First-principles data

We ran r²SCAN on ZrTaC2 (space group R-3m) (remark: without LO-TO splitting) and found that its ω_max(Γ) is 697 cm⁻¹.

When V₂Nb₄C₃N₃ (space group P3m1) is calculated with PET-OMat-S (machine-learned potential), the formation energy per atom is -0.71 eV/atom.

We ran GGA-PBEsol on MoRe6Co (space group P-6m2) (+3% biaxial strain in the (11-20) plane) (remark: doubtful: the average over energy may be far from the value at the Fermi level itself, and can even change the other way) and found that its DOS within ~0.2 eV of E_F is 0.928 states/eV per atom.

We ran GGA-PBE on Mn₃CdLi₂O₈ (space group R3̄m) and found that its V/N is 11.5 Å³ per atom.

We ran GGA-PBEsol on GeScInSe₄ (space group I4̄m2) (+2% biaxial strain in the (001) plane) and found that its V/N is 24.1 Å³ per atom.

We ran PET-MAD-S 1.6 (machine-learned potential) on HgCuAgI₄ (space group P222) (+1% biaxial strain in the (001) plane) and found that its ΔE vs. the undeformed cell is 0.485 meV per atom and its mean in-plane stress σ_∥ (positive = tensile) is 0.218 GPa.

When BiGaMo₆ (space group Pm3̄) is calculated with vdW-DF2, the DOS within ~0.2 eV of E_F is 0.547 states/eV per atom.

When Al₂NiNb (space group I4̄m2) is calculated with r²SCAN, the V/N is 14.5 Å³ per atom.

When PdBr₂ (space group C2/c) (+2.4% shear strain between [001] and [010]) is calculated with DFT-LDA, the ΔE vs. the undeformed cell is 0.290 meV per atom and the shearing stress (τ) is 0.167 GPa.

When ZrPbS4 (space group P3m1) is calculated with DFT-LDA, the calculated band gap E_g is 0.27 eV.

When NaPO₃ (space group R3̄c) (-1.5% biaxial strain in the (0001) plane) is calculated with SevenNet-0 (machine-learned potential), the ΔE vs. the undeformed cell is 1.368 meV per atom and the mean in-plane stress σ_∥ (positive = tensile) is -1.022 GPa.

When Zr₈C₃N₅ (space group Cm) is calculated with WC, the DOS within ~0.4 eV of E_F is 0.269 states/eV per atom.

When GaAgTe₂ (space group I4̄2d) is calculated with HSE06@PBE, the calculated band gap E_g is 1.12 eV. Experimentally, it has a band gap of 1.32 eV.

When W2SeTe3 (space group P3m1) is calculated with HSE06@PBE, the calculated direct gap E_g,dir is 1.292 eV.

We ran GGA-PBE on Li₆TeO₆ (space group R3̄) (+1.2% biaxial strain in the (0001) plane) (remark: doubtful) and found that its harmonic mean of the directional hole effective masses is 5.657 m0.

We ran GGA-PBEsol on Hf₂PbCaO₆ (space group P4/mmm) and found that its V/N is 13.6 Å³ per atom.

We ran MACE-MPA-0 (machine-learned potential) on RuZrN (space group Pmn2₁) and found that its formation energy per atom is -0.64 eV/atom.

We ran GGA-PBE on NbAs (space group Fm3̄m) and found that its density is 7.606 g/cm3, its ⟨d_NN⟩ is 2.636 Å, its unit cell dimension a is 5.272 Å and its min. NN distance for Nb is 2.636 Å. In experiments on NbAs (tetragonal, I41md), the density is 7.93 g/cm³.

When In₂Si₃O₉ (space group P6₃/mcm) is calculated with GGA-PBE, the conduction-band effective mass is 0.38 m0.

When InZr₂C MAX phase (-2% uniaxial strain along [0001]) is calculated with WC, the calculated band gap E_g is 0.00 eV.

We ran GGA-PBE on Ni₂Pt₆DyAs₂ (space group C2/m) and found that its formation energy per atom is -0.49 eV/atom.

We ran PET-MAD-S 1.6 (machine-learned potential) on Cd4S3Te (space group P3m1) and found that its formation energy per atom is -0.73 eV/atom.

We ran GGA-PBE on β-Ge3N4 (space group P63/m) and found that its calculated direct gap E_g,dir is 2.178 eV.

We ran GGA-PBEsol on Al₅CuW₂ (space group P4/mmm) (remark: doubtful) and found that its DOS within ~0.2 eV of E_F is 0.123 states/eV per atom.

We ran r2SCAN+D4 on calcite (CaCO₃) (+1.6% biaxial strain in the (0001) plane, other dimensions held) and found that its calculated band gap E_g is 5.71 eV.

When SnGe₁₁ (space group P3m1) is calculated with PET-OMAD-S (machine-learned potential), the VRH shear modulus G is 34.54 GPa, the Young's modulus (Voigt–Reuss–Hill average) is 86.45 GPa, the elastic stiffness constant C11 is 105.3 GPa, the elastic stiffness constant C12 is 35.95 GPa, the elastic stiffness constant C13 is 29.14 GPa and the elastic stiffness constant C33 is 122.8 GPa.

We ran GGA-PBEsol on NiPdPt₂Si₄ (space group Pm) and found that its N(E_F) is 0.264 states/eV per atom.

We ran HSE on SnMo₂HfS₈ (space group C2/m) and found that its calculated band gap E_g is 0.00 eV.

We ran GGA-PBEsol on Sn3SiO8 (space group C2) and found that its density is 5.520 g/cm3, its ⟨d_NN⟩ is 1.899 Å, its unit cell dimension a is 5.685 Å, its cell parameter along the b axis is 5.669 Å, its lattice constant c is 9.563 Å and its conventional unit cell angle β is 90.78 degrees.

When Mo₂Zr₃Si₃ (space group P6₃/mcm) (on the lattice of Zr3Ti2Si3) is calculated with RPBE, the DOS within ~0.4 eV of E_F is 0.604 states/eV per atom.

We ran GGA-PBE on Pt₈CoFe₂Mn (space group Pmm2) (on the lattice of MnFe2CoNi8) and found that its ⟨d_NN⟩ is 2.477 Å and its average distance from the Pt site to its 12 nearest neighbors is 2.517 Å.

We ran GGA-PBEsol on Co6AsP (space group C2) (-1.5% biaxial strain in the (010) plane, other dimensions held) and found that its ⟨d_NN⟩ is 2.212 Å, its distance from arsenic to the closest atom in its first coordination shell is 2.241 Å and its first-shell As bond distance (max.) is 2.401 Å.